1. Ti₂Mo₂CN (space group Imm2), -1.6% biaxial strain in the (100) plane: PET-OMat-S (machine-learned potential) cell volume per atom 12 Å³ per atom
2. dibarium stannate (space group I4/mmm): PET-MAD-S 1.6 (machine-learned potential) cell volume per atom 16 Å³ per atom [experiment: volume = 16.17 Å³/atom (diffraction)]
3. magnesium titanium trioxide (space group P4mm), at 2.5 GPa: MACE-MPA-0 (machine-learned potential) cell volume per atom 13 Å³ per atom [experiment: MgTiO3 (R-3) at ambient pressure: volume = 10.25 Å³/atom (diffraction)]
4. ordered Pd₂Ge₀.₅Si₀.₅ (space group Pmmn), at 6 GPa: MACE-MPA-0 (machine-learned potential) cell volume per atom 14 Å³ per atom
5. B2 MgAg, at 4 GPa: PET-OMat-S (machine-learned potential) cell volume per atom 18 Å³ per atom [experiment: MgAg (Pm-3m) at ambient pressure: volume = 16.85 Å³/atom (diffraction)]
6. intermetallic CoCuAl₃ (space group P3m1), +1% biaxial strain in the (11-20) plane: EAM (force field) cell volume per atom 16 Å³ per atom
7. sylvanite (AuAgTe₄): PET-OMAD-S+D3(BJ) (machine-learned potential) (remark: doubtful: it relaxed to a cell whose proportions differ from the given one's by over 8%) cell volume per atom 24 Å³ per atom [experiment: volume = 27.76 Å³/atom (diffraction)]
8. ordered Ga₀.₆Al₀.₄P (space group R3m): GGA-PBEsol cell volume per atom 20 Å³ per atom
9. calcium lead fluoride (Ca₃PbF₈) (space group Cmmm), +3% biaxial strain in the (001) plane: GGA-PBEsol cell volume per atom 15 Å³ per atom
10. half-Heusler ScNiBi (space group F4̄3m): PET-OMat-S (machine-learned potential) cell volume per atom 20 Å³ per atom
11. 3R-copper indium oxide, -0.8% biaxial strain in the (11-20) plane: SevenNet-l3i5 (machine-learned potential) cell volume per atom 14 Å³ per atom [experiment: unstrained CuInO2 (R-3m): volume = 13.60 Å³/atom (diffraction)]
12. intermetallic Ag₃Cu₃Sn₂ (space group Pm), +3% biaxial strain in the (001) plane: PET-OMAD-S (machine-learned potential) cell volume per atom 17 Å³ per atom
13. D023 zirconium trialuminide (space group I4/mmm), at 7.5 GPa: PET-OMAD-S (machine-learned potential) cell volume per atom 16 Å³ per atom [experiment: ZrAl3 (I4/mmm) at ambient pressure: volume = 17.34 Å³/atom (diffraction)]
14. CV2 (space group P-3m1), +2.25% biaxial strain in the (0001) plane: GFN1-xTB (tight binding) cell volume per atom 11 Å³ per atom [experiment: unstrained CV2 (Pbcn): volume = 10.99 Å³/atom (diffraction)]
15. Ag₂CdGeSe₄ (space group C2): GGA-PBEsol cell volume per atom 26 Å³ per atom
16. bct Sn (space group I4/mmm), started as Immm: DFT-LDA cell volume per atom 26 Å³ per atom [experiment: volume = 29.51 Å³/atom (diffraction)]
17. LaCrTeO₆ (space group P312): MACE-MPA-0 (machine-learned potential) cell volume per atom 14 Å³ per atom
18. rock-salt yttrium monoselenide (space group Fm3̄m), at 3 GPa: GGA-PBEsol cell volume per atom 22 Å³ per atom [experiment: YSe (Fm-3m) at ambient pressure: volume = 23.19 Å³/atom (diffraction)]
19. Bi₂Sb₂Se₃Te₃ (space group Cm), at 1.5 GPa: vdW-DF-C09 cell volume per atom 30 Å³ per atom
20. intermetallic MnFe₂ (space group Fmmm): GGA-PBE cell volume per atom 11 Å³ per atom
21. intermetallic MnFe₂Pd₄Ni₅ (space group Pmm2), +2.4% biaxial strain in the (100) plane: GGA-PBEsol cell volume per atom 13 Å³ per atom
22. CoPdNi2Ge4 (space group Pm): SevenNet-0 (machine-learned potential) cell volume per atom 14 Å³ per atom
23. orthorhombic barium metatitanate: PW91 cell volume per atom 13 Å³ per atom [experiment: volume = 12.85 Å³/atom (diffraction)]
24. yttrium aluminum nitride (Y₅AlN₆) (space group P6̄m2): PET-MAD-S 1.6+D3(BJ) (machine-learned potential) cell volume per atom 16 Å³ per atom